Crystal, Symmetry, Case, Method, Remark, Result, experiment
tetragonal NiFe2NO, I4mm, "(110) surface, 7.9-Å-thick slab", GGA-PBE, -, surface energy σ 0.84 J/m2, -
tetragonal SiZrO4, I-4m2, "Ta_Zr, biaxially strained by -3.6% in the ordered crystal's own (001) plane, 1 out of 5", GGA-PBE, -, substitution energy 3.07 eV, -
triclinic SiO2, P1, "neutral V_O (site 7 of 8), 24-atom simulation cell", r²SCAN, -, mean radial displacement of the defect's first coordination shell (positive outward) -0.210 angstrom; largest host-atom relaxation distance 0.385 angstrom, -
ordered Al0.875Ga0.125Te0.25Se0.25S0.5, -, 2D form, r²SCAN, -, calculated E_gap 1.83 eV, -
Ge4TeSe3, R3m, -, LDA, -, Debye temperature ΘD from the average sound velocity 273.6 K, -
tetragonal Ag2Au2PdSb, P-4m2, -, LDA, -, density of states N(E) averaged over approximately EF ± 0.4 eV 0.407 states/eV per atom, -
orthorhombic NaH2AlCO5, Imma, "N_O (site 2 of 3), on 1 of 20 sublattice sites", GGA-PBEsol, -, lattice parameter a 5.616 angstrom; lattice parameter b 6.801 angstrom; length of lattice vector c 10.25 angstrom; mean nearest-neighbor distance dNN of the dopant site 1.302 angstrom; volumetric strain based on volume per atom 0.696 %, -
Al3AsN2, Cmc21, -, BLYP, -, directionally averaged hole effective mass (harmonic mean) 0.967 m₀, -
rhombohedral Nb3Br8, R-3m, -, PET-OMat-S+D3(BJ) (machine-learned potential), -, volume 25.9 Å^3/atom, volume = 25.64 Å³/atom (diffraction)
TiNbSi4, F222, -, SevenNet-0 (machine-learned potential), -, Voigt–Reuss–Hill shear modulus 60.99 GPa; modulus of elasticity (Hill average) 161.4 GPa, -
HgTiN2, P3m1, "(11-20) surface, 3.4 Å film", AM05, -, electron affinity 2.53 eV, -
orthorhombic ordered Ge0.25Si0.75O2, Pmmm, "neutral V_Si (site 3 of 3), 36-atom simulation cell", GGA-PBEsol, "doubtful: the moment doesn't fit the electron count, so bands are partly filled on this k-mesh", total magnetic moment per cell 3.377 Bohr magnetons; highest spin magnetic moment among all atomic sites 0.490 Bohr magnetons, -
AlAs, -, "neutral V_Al, 54-atom cell, Al-rich growth conditions", PET-OMat-S (machine-learned potential), -, defect formation enthalpy ΔHf 3.92 eV, -
monoclinic MoReCr2O12, Pm, -, GGA-PBEsol, doubtful, density of states N(E) averaged over approximately EF ± 0.4 eV 0.147 states/eV per atom, -
orthorhombic ordered TiTa0.5Nb0.5Al6, Pmmm, -, r2SCAN+rVV10, -, density of states N(E) averaged over approximately EF ± 0.4 eV 0.289 states/eV per atom, -
dolomite-type MgB2SnO6, -, "Si_B, doped with 25% silicon", HSEsol, "doubtful: the moment doesn't fit the electron count, so bands are partly filled on this k-mesh", calculated largest energy gap near the Fermi level 2.746 eV; calculated occupied-unoccupied gap 0.000 eV; total magnetic moment per cell 0.778 Bohr magnetons; highest spin magnetic moment among all atomic sites 0.327 Bohr magnetons, -